Calculated properties

MnTiF6 (space group Fm-3m, No. 225), (001) surface plane, 15.8 Å film by GGA-PBEsol => largest local magnetic moment (spin contribution) 4.283 μ_B
GdCuO2 (space group R-3m, No. 166), (11-20) surface plane, 5.4 Å film by GGA-PBEsol => largest local magnetic moment (spin contribution) 6.838 μ_B
MoO3-II (space group P2_1/m, No. 11), Bi atom occupying a Mo lattice site (Bi_Mo), 25% Bi by DSH (remark: doubtful: differences from other cells or methods may come from unequal k-meshes, smearings or other settings) => largest local magnetic moment (spin contribution) 0.975 μ_B
MoVTe4 (space group P-3m1, No. 164) by rVV10 (remark: doubtful: the moment doesn't fit the electron count, so bands are partly filled on this k-mesh) => largest local magnetic moment (spin contribution) 1.033 μ_B
Li2Mn3Te4 (space group Cm, No. 8) by SCAN => largest local magnetic moment (spin contribution) 4.405 μ_B
AcCuF6 (space group R-3m, No. 166), (11-20) surface plane, 10.7 Å film by GGA-PBEsol => largest local magnetic moment (spin contribution) 1.068 μ_B
TlCdCrCl6 (space group P312, No. 149), (11-20) surface plane, 6.5 Å film by r²SCAN => largest local magnetic moment (spin contribution) 2.724 μ_B
trirutile NiTa2O6 by r²SCAN => largest local magnetic moment (spin contribution) 1.690 μ_B [experiment: ordered moment 1.93 μB (for Ni, at 2 K, by neutron diffraction, on a powder)]
FeCu4Se4 (space group I-42m, No. 121) by HSE => largest local magnetic moment (spin contribution) 3.564 μ_B
SrCuCo2F8 (space group Cmmm, No. 65), (010) surface plane, 7.2 Å film by HSE => largest local magnetic moment (spin contribution) 2.717 μ_B
orthorhombic CuGeO3, Te atom occupying a Cu lattice site (Te_Cu), 1 in 8 by r²SCAN+D3(BJ) (remark: not the ground state) => largest local magnetic moment (spin contribution) 0.691 μ_B
FeGeO3 clinopyroxene (space group C2/c), (110) surface, 13.0 Å film by HSE => largest local magnetic moment (spin contribution) 3.607 μ_B
Ga10Al6PSe13S2 (space group P3m1, No. 156), far pair by DFT-LDA => largest local magnetic moment (spin contribution) 0.011 μ_B
Ba8Te4PS15 (space group Cm, No. 8) by BEEF-vdW => largest local magnetic moment (spin contribution) 0.238 μ_B
CuPbF6 (space group P-1, No. 2) by PBEsol+U => largest local magnetic moment (spin contribution) 0.794 μ_B
Rb2ReCl6 (space group Fm-3m) by HSEsol (remark: not the ground state) => largest local magnetic moment (spin contribution) 2.103 μ_B
AgCrTiS4 (space group P2/m, No. 10) by OFR2 => largest local magnetic moment (spin contribution) 2.825 μ_B
mcbirneyite (Cu3V2O8) by PBEsol+U => largest local magnetic moment (spin contribution) 0.685 μ_B
Mg2Si (space group Fm-3m, No. 225), Nb atom occupying a Mg lattice site (Nb_Mg), 3.85% Nb by DFT-LDA => largest local magnetic moment (spin contribution) 0.538 μ_B
TiVO4 (space group P2_1/m, No. 11) by LDA+U => largest local magnetic moment (spin contribution) 0.991 μ_B
Eu3B2O6 (space group R-3c, No. 167) by GGA-PBEsol => largest local magnetic moment (spin contribution) 6.719 μ_B
UAs (space group Pm-3m, No. 221), (110) surface plane, 7.3 Å film by HSEsol (remark: doubtful: the result may have an error that comes from the set-up or the analysis) => largest local magnetic moment (spin contribution) 2.558 μ_B
Tl2MnSiSe4 (space group I-42m, No. 121), (100) surface plane, 4.0 Å film by vdW-DF-cx (remark: not the ground state) => largest local magnetic moment (spin contribution) 4.418 μ_B
Cs2InCrCl6 (space group Fm-3m, No. 225) by r²SCAN (remark: not the ground state) => largest local magnetic moment (spin contribution) 2.882 μ_B
In3Se4 (space group R-3m, No. 166), Ni atom occupying an In lattice site (Ni_In) (3-fold site), 1 in 12 by HSE => largest local magnetic moment (spin contribution) 1.498 μ_B
double perovskite La2NiRuO6, (010) surface plane, 11.3 Å film by HSE => largest local magnetic moment (spin contribution) 1.731 μ_B
rhombohedral BiFeO3 (space group R3c, No. 161) by r²SCAN+rVV10 => largest local magnetic moment (spin contribution) 3.874 μ_B [experiment: ordered moment 3.75 μB (R3c, for Fe)]
MoInO4 (space group P2_1/c, No. 14) by HSE (remark: doubtful: differences from other cells or methods may come from unequal k-meshes, smearings or other settings) => largest local magnetic moment (spin contribution) 0.628 μ_B
BaMnP2O7 (space group P-1, No. 2) by HSE => largest local magnetic moment (spin contribution) 4.608 μ_B
gamma-MnO2 (space group C2/m), (001) surface, 10.5 Å film by r²SCAN (remark: not the ground state) => largest local magnetic moment (spin contribution) 2.686 μ_B
high-pressure clinoenstatite (MgSiO3) (space group C2/c), Nb substituting for Si, 1 in 8 by HSE (remark: doubtful: two programs disagree under PBEsol) => largest local magnetic moment (spin contribution) 0.461 μ_B
HfMoO4 (space group I41/amd), (110) surface, 5.3 Å film by r²SCAN+D3(BJ)-ATM => largest local magnetic moment (spin contribution) 1.428 μ_B